Simulation summary

According to GGA-PBEsol, orthorhombic ordered W0.5Mo0.5 (100) (Cmmm, no. 65) (11.0-Å-thick slab) has a surface energy per unit area of 3.9 J/m2.

At the GGA-PBE level, the (110) surface of orthorhombic titanium tin sulfide (TiSnS4) (Imma, no. 74) (10.0-Å-thick slab) shows a calculated electronic band gap of 0.9 eV.

At the GGA-PBE level, hexagonal BaGeO3 (P6_3/mmc, no. 194) shows a CBM effective mass of 0.36 m₀.

According to LDA, TiO2 (Pnma) has a calculated electronic band gap of 3.2 eV. As measured, TiO2 (anatase, I41/amd) has a band gap of 3.25 eV.

According to GGA-PBEsol, a film, in (11-20) orientation, of tantalum nitride (TaN) (thickness ≈ 7 Å, Nb substituted for the outermost Ta) has a mean nearest-neighbor separation of 2.137 Å, a z_max − z_min of the atomic positions of 5.685 Å and a nearest-neighbour distance from a substitution site to the rest of the slab of 2.056 Å.

According to PBE+D3(BJ), TiS3 (P21/m) has an atomic volume of 18 Å³ per atom. In the lab, TiS3 (P21/m) shows a volume of 18.12 Å³/atom (293 K, diffraction).

At the HSE06@PBE level, Ga2BP3 (Cc) shows a calculated largest eigenvalue gap in the neighborhood of the Fermi level of 1.728 eV and a calculated energy separation between the highest filled and lowest empty states of 1.728 eV.

According to SevenNet-0 (machine-learned potential), P_Se in tetragonal Th2N2Se (I4/mmm, no. 139) (1 out of 5) has an energy of substitution of 2.1 eV.

According to LDA, the (10-10) surface of Nb2C (P-3m1) (10.9 Å film) has an E_vac − E_F of 3.5 eV.

According to GGA-PBEsol, hexagonal Hf3Sb2S3 (10-10) (P-62m, no. 189) (6.3-Å-thick slab) has a calculated electronic band gap of 0.0 eV.

According to GGA-PBEsol, Ga_Sn (site 1 of 3) in orthorhombic tungsten tin oxide (WSn3O8) (Pmmm, no. 47) (dopant: Ga, 11.1%) (remark: doubtful: the cells may differ in a second way, such as a distortion that only some of them made, so their differences needn't come from the stated change) has an a of 3.125 Å.

According to GGA-PBEsol, In_Al (next to 7 Al and 7 Co) in cubic Co-Al compound Co7Al9 (Pm-3m, no. 221) (1 out of 18) has an energy of substitution of 1.8 eV.

According to GGA-PBE, Sb substituting for Zn in smithsonite (ZnCO3) (R-3c) (1 in 8) has an a of 4.745 Å, a c-axis length of 15.95 Å, a mean distance between the dopant and its 6 nearest neighbours of 2.428 Å and a relative change in volume per atom of 5.829 %.

According to r²SCAN, a sheet of NbWSe4 (Cm) (2 layers) has a density of states within about 0.2 eV of the Fermi energy of 0.487 states/eV per atom.

At the PET-OMat-S (machine-learned potential) level, orthorhombic Co-Pd-Pt-Ni compound Co2Pd3PtNi2 (Amm2, no. 38) shows a bulk modulus B_0 of 160 GPa.

According to MACE-MPA-0 (machine-learned potential), neutral H_i in rhombohedral ordered ZnS0.5Se0.5 (R3m, no. 160) (relative to the pure elements, supercell of 28 atoms) has a formation energy of 1.2 eV.

According to GGA-PBE, the (100) surface of TiNbO4 (I-4m2) (3.9 Å film) has a magnetic moment of 0.0 Bohr magnetons per atom.

According to GGA-PBE, LuFeGaO4 (Cm) has an atomic volume of 12 Å³ per atom.

At the rev-vdW-DF2 level, a 2D sheet of rhombohedral GeSe (1 ML) shows a mean nearest-neighbor separation of 2.556 Å, a z_max − z_min of the atomic positions of 1.455 Å and an a of 3.640 Å.

According to revTPSS, orthorhombic Al3As2Sb (010) (Imm2, no. 44) (12.4-Å-thick slab) (remark: doubtful: it includes the strain energy of another functional's geometry) has a surface energy per unit area of 0.7 J/m2.

At the GGA-PBE level, a neutral N interstitial in alpha-Si3N4 (P31c) (28-atom cell) shows a total magnetization of the cell of 1 μ_B and a largest on-site spin moment of 0.187 μ_B.

According to PBE+D4, a 2D sheet of monoclinic BiSbSeTe2 (C2/m, no. 12) (1 ML) has a conduction band minimum below the vacuum level of 4.4 eV.

At the r²SCAN level, a 2D sheet of Ge3Bi3Sb2AsSe12 (remark: doubtful) shows a conduction band minimum below the vacuum level of 4.7 eV.

According to GGA-PBEsol, rhombohedral Si5CGe4 (R3m, no. 160) has a density of states within about 0.4 eV of the Fermi energy of 0.098 states/eV per atom.